silica (C222$_1$) | PBEsol0 | calculated smallest direct gap: 8.235 eV [experimental value: SiO2 (P42/mnm): optical gap = 8.75 eV (single crystal, 290 K, optical absorption threshold)]